Computed values

## CdMg2 [C2/c]
r2SCAN meta-GGA results
total EPC strength λ: 0.284
electron MFP at room temperature: 18.85 nm

## ZnPtV6 [Pm-3]
r2SCAN meta-GGA results
remark: doubtful
total EPC strength λ: 0.955
electron MFP at room temperature: 1.255 nm

## SnPd [P213]
r2SCAN meta-GGA results
total EPC strength λ: 0.259
electron MFP at room temperature: 7.501 nm

## CaLaAu2 [Fm-3m]
GGA-PBEsol results
total EPC strength λ: 0.499
electron MFP at room temperature: 5.305 nm

## NiCuScY [F-43m]
r2SCAN meta-GGA results
total EPC strength λ: 0.557
electron MFP at room temperature: 3.973 nm

## TiWSiGe [Pmm2]
r2SCAN meta-GGA results
total EPC strength λ: 0.444
electron MFP at room temperature: 6.109 nm

## SnHfTi2 [Cmcm]
r2SCAN meta-GGA results
total EPC strength λ: 0.294
electron MFP at room temperature: 5.401 nm

## Mo2RhCu [Pmmm], on the lattice of Mo2RhPt
GGA-PBEsol results
total EPC strength λ: 0.688
electron MFP at room temperature: 5.304 nm

## Al3Cu2ZnZr2Sc [Amm2]
GGA-PBEsol results
remark: doubtful
total EPC strength λ: 0.198
electron MFP at room temperature: 6.636 nm

## Cu3Ge [Pm-3m]
r2SCAN meta-GGA results
total EPC strength λ: 0.330
electron MFP at room temperature: 13.02 nm

## ZnLaGe [Imma]
r2SCAN meta-GGA results
total EPC strength λ: 0.490
electron MFP at room temperature: 4.099 nm

## RhAu7 [Fm-3m], with the lattice vectors of Ir7Rh
GGA-PBEsol results
total EPC strength λ: 0.114
electron MFP at room temperature: 28.84 nm

## TiRuC [Pmn21]
r2SCAN meta-GGA results
total EPC strength λ: 0.403
electron MFP at room temperature: 3.455 nm

## GaCu4Lu [Cmmm]
r2SCAN meta-GGA results
total EPC strength λ: 0.354
electron MFP at room temperature: 9.997 nm

## ordered Sr0.5Ca0.5PtGa2 [Amm2]
r2SCAN meta-GGA results
total EPC strength λ: 0.466
electron MFP at room temperature: 6.382 nm

## AlSc2Mg [Fm-3m]
GGA-PBEsol results
total EPC strength λ: 0.177
electron MFP at room temperature: 8.217 nm

## B2 IrY
GGA-PBEsol results
total EPC strength λ: 0.079
electron MFP at room temperature: 35.10 nm

## rock-salt NbC [Fm-3m], +1% biaxial strain in the (110) plane
GGA-PBEsol results
total EPC strength λ: 0.850
electron MFP at room temperature: 3.780 nm
measured: unstrained NbC (rock salt, Fm-3m): electron–phonon coupling constant = 0.6 (powder, by McMillan's formula, specific heat and Tc with McMillan formula)

## Al2W [Cmcm]
GGA-PBEsol results
total EPC strength λ: 0.169
electron MFP at room temperature: 10.86 nm

## RuMoVTi [F-43m]
r2SCAN meta-GGA results
total EPC strength λ: 0.526
electron MFP at room temperature: 5.890 nm

## VW [Fd-3m]
r2SCAN meta-GGA results
total EPC strength λ: 0.471
electron MFP at room temperature: 7.720 nm

## MoW2 [Cmme]
r2SCAN meta-GGA results
total EPC strength λ: 0.317
electron MFP at room temperature: 15.33 nm

## TaScMg [P3m1]
r2SCAN meta-GGA results
remark: doubtful: two programs disagree under PBEsol
total EPC strength λ: 0.452

## Al2TiSi [Cmcm], with the lattice vectors of ZrAl2Si
GGA-PBEsol results
total EPC strength λ: 0.375
electron MFP at room temperature: 5.523 nm

## Ca2Pd2Cd [Immm]
GGA-PBEsol results
total EPC strength λ: 0.181
electron MFP at room temperature: 18.58 nm

## ScTa5 [Cmmm], on the lattice of ScMo5
GGA-PBEsol results
total EPC strength λ: 1.388
electron MFP at room temperature: 1.782 nm

## K2SnTaO6 [Fm-3m]
GGA-PBEsol results
remark: doubtful
total EPC strength λ: 0.106
electron MFP at room temperature: 8.373 nm

## AlZnMoTi [Pmmm]
r2SCAN meta-GGA results
total EPC strength λ: 0.382
electron MFP at room temperature: 7.904 nm

## W3Ti [Ama2]
GGA-PBEsol results
total EPC strength λ: 0.782
electron MFP at room temperature: 1.988 nm

## W2Ti [Cmmm]
GGA-PBEsol results
total EPC strength λ: 0.606
electron MFP at room temperature: 4.993 nm

## RhAl3 [Pmmn]
r2SCAN meta-GGA results
total EPC strength λ: 0.123
electron MFP at room temperature: 26.50 nm

## Lu4CS2 [Cmmm]
r2SCAN meta-GGA results
total EPC strength λ: 0.291
electron MFP at room temperature: 7.972 nm